DFT results

At the rVV10 level, C5FeO5 in C2/c shows a V/N of 15.2 Å³/atom. As measured, it has a volume of 16.01 Å³/atom (diffraction). According to r2SCAN, the barium antimonide BaSb in P-62m has a V/N of 43.7 Å³/atom. According to rVV10, C₂H₁₂Al₂N₂ in P2₁/c has a V/N of 9.5 Å³/atom. According to rVV10, C₂H₆Hg in P2₁/c (P = 0.5 GPa) has a V/N of 10.2 Å³/atom. At the r2SCAN level, In2Ga3P5 in Imm2 (-1.6% biaxial strain in the (100) plane) shows a V/N of 21.8 Å³/atom. At the HISS level, the scandium silver vanadium telluride Sc₃Ag₃VTe₈ in R-3m (remark: doubtful) shows a V/N of 27.6 Å³/atom. According to PBEsol, the Mn-Co-Al compound Mn₂Co₂Al₇ in C2/m ((001) biaxial strain, ε = +2%) has a V/N of 13.5 Å³/atom. At the PBEsol level, the lead tin selenide Pb₃SnSe₄ in Cmmm shows a V/N of 27.9 Å³/atom. At the r2SCAN level, Ag₆Si₂O₇ in P2/c (uniaxially strained by -1.5% along [010]) shows a V/N of 13.4 Å³/atom. In experiments on unstrained Ag6Si2O7 (P2/c), the volume is 13.57 Å³/atom (diffraction). According to HSE06, UAu4Al in F-43m has a V/N of 20.0 Å³/atom. According to SCAN+rVV10, PN₂F₅ in P1 has a V/N of 14.5 Å³/atom. At the PBEsol level, the sodium aluminum gallium fluoride Na₄AlGaF₁₀ in C2/m shows a V/N of 12.9 Å³/atom.